## C16H4Cl4N4 (space group P-1, No. 2), +0.5% equibiaxial strain in (010)
r2SCAN+D3(BJ)-ATM results
volume: 12.7 Å3/atom
lab value: unstrained C16H4Cl4N4 (P-1): volume 12.89 Å³/atom (296 K, diffraction)

## MgCoIr2B (space group P4/mmm, No. 123)
PBEsol+DMFT results
highest long-lived on-site d-electron moment in the paramagnetic (PM) phase: 0.842 μ_B
highest instantaneous on-site magnetic moment of the d electrons: 1.566 μ_B
quasiparticle mass renormalisation: 1.933

## Al5N2Sb3 (space group Cm, No. 8)
WC results
DOS within ~0.2 eV of EF: 0.231 states/eV per atom

## BaMgAgGa (space group R3m), +3.6% uniaxial strain along [0001]
WC results
DOS within ~0.2 eV of EF: 0.660 states/eV per atom
mean magnitude of the group velocity on the Fermi surface: 3.667 10⁵ m/s

## Ba3Ga4Ge2 (space group C2/m), -0.75% biaxial strain in the (001) plane
PBEsol results
volume: 27.2 Å3/atom

## Zr4TiC2Se (space group P-6m2, No. 187)
PBEsol results
bulk modulus B: 137 GPa

## Ta8Cr (space group I4/mmm, No. 139)
r2SCAN results
lowest zone-center optical phonon frequency (negative if imaginary): 75.61 cm⁻¹

## SiSb4Se7 (space group P-3m1, No. 164), constrained to the SiSb4Te7 lattice
r2SCAN+rVV10 results
remark: doubtful: the gap is so narrow that the bands may be crossed or inverted
calculated electronic band gap: 0.04 eV

## CH4N2Se (space group P-421m), +1% biaxial strain in the (001) plane
HSE06+BSE results
lowest direct exciton binding energy: 2.264 eV
lowest optically allowed excitonic transition energy: 3.390 eV

## TiAuAg (space group I4mm, No. 107)
r2SCAN results
formation energy from the elements: -0.24 eV/atom

## Hf5N4 (space group I4/m, No. 87), -1.2% equibiaxial strain in (110)
CHGNet 0.3.0 (machine-learned potential) results
volume: 12.8 Å3/atom

## LaPbBi2 (space group P4/mmm, No. 123)
MS-PBEl results
formation energy from the elements: -0.60 eV/atom

## CeScSi (space group I4/mmm, No. 139)
PBEsol results
lattice parameter a: 4.172 angstrom
lattice constant c: 15.58 angstrom
ρ_calc: 5.223 g/cm3
mean nearest-neighbour distance: 2.914 angstrom
lab value: a = 4.3, c = 15.8 Å (single crystal, single-crystal X-ray photographs)

## PdTeO3 (space group P2_1/m, No. 11), +2% equibiaxial strain in (001)
GW (G0W0 from r2SCAN) results
calculated smallest direct gap: 2.353 eV
median of the energy distribution of optical transitions: 6.809 eV

## antimony trisulfide, atomically thin sheet, constrained to the Sb2Se3 lattice
HSE06@PBE results
calculated electronic band gap: 1.62 eV

## NaBrF2 (space group R-3m, No. 166), P = 15 GPa
PBE0 results
calculated smallest direct gap: 2.968 eV

## Fe3GaC2 (space group P6_3/mmc, No. 194)
r2SCAN results
bulk modulus B: 204 GPa

## InB3AsSb3 (space group Pmm2, No. 25)
r2SCAN results
DOS within ~0.2 eV of EF: 0.217 states/eV per atom

## Ba2IrRhNb2F2 (space group P-4m2, No. 115)
r2SCAN results
volume: 25.1 Å3/atom

## Co3Zn2Sn (space group P-3m1, No. 164)
HSE06 results
DOS within ~0.2 eV of EF: 0.217 states/eV per atom

## Co3Au3Sn2 (space group Pm, No. 6), constrained to the Co3Cu3Sn2 lattice
HSE06 results
calculated electronic band gap: 0.00 eV

## carbon ditelluride (space group Cmce, No. 64), P = 0.5 GPa
TM results
calculated smallest direct gap: 0.736 eV

## MnBSbO (space group Pmc2_1, No. 26), constrained to the MnBAsO lattice
HSE06 results
net magnetization: 0.00 μB per atom

## AuCu2Ag (space group I-4m2, No. 119)
PBEsol results
lowest zone-center optical phonon frequency (negative if imaginary): 116.6 cm⁻¹